Benchmark for Cs2ZnGe3S8 (P21/c)

Volume. Calculations give 30.93 Å³/atom with DFT-PBE, 34.19 Å³/atom with BLYP, 27.76 Å³/atom with DFT-PBEsol, 30.22 Å³/atom with AM05, 30 Å³/atom with revTPSS and 25.23 Å³/atom with DFT (LDA). In the lab it is 27.55 Å³/atom (293 K, diffraction).